When Tl3SbS3 (R3m) is measured, the band gap is 1.8 eV. Within AM05, Tl3SbS3 (R3m, #160) is found to have a calculated widest band gap in the vicinity of the Fermi level of 1.170 eV and a calculated occupied-unoccupied gap of 1.170 eV. The (010) facet of ordered Sn0.5Ge0.5N (Ima2, #46) (11.5 Å slab) was studied in PBE, where its CBM depth below vacuum equals 3.8 eV. Ge substituting for As (site 1 of 4) in NbMo3As4 (Pm, #6) (biaxially strained by -1% in the ordered crystal's own (001) plane, 1 out of 16) was studied in PBE (remark: doubtful: it includes the strain energy of another functional's geometry), where its substitution energy E_sub equals 0.4 eV. Within PBE, B substituting for C (next to 3 Mo and 3 Ti) in TiMo3Al2C2 (P3m1, #156) (1 out of 8) (remark: doubtful: it includes the strain energy of another functional's geometry) is found to have a substitution energy E_sub of 0.5 eV. In the lab, InN (P63mc) shows a volume of 15.39 Å³/atom (diffraction). rock-salt InN (Fm-3m) was studied in PBEsol, where its volume equals 13 Å3/atom. A neutral B-on-C antisite defect (next to 2 C and 2 N) in BC2N (Pmm2, #25) (supercell size: 32 atoms, reference: pure elements) was studied in r²SCAN (remark: doubtful: it includes the strain energy of another functional's geometry), where its energy of formation equals -1.2 eV. Within r2SCAN+D3(BJ), a 2D slab of WMoS2Te2 (Cm, #8) (number of layers: 1) is found to have a ⟨dNN⟩ of 2.504 Å, a thickness between the outermost atoms of 3.684 Å, a lattice parameter a of 3.364 Å and a b of 5.767 Å. Within PW91, ordered Sn0.5Ge0.5 (F-43m, #216) is found to have a volume of 30 Å3/atom.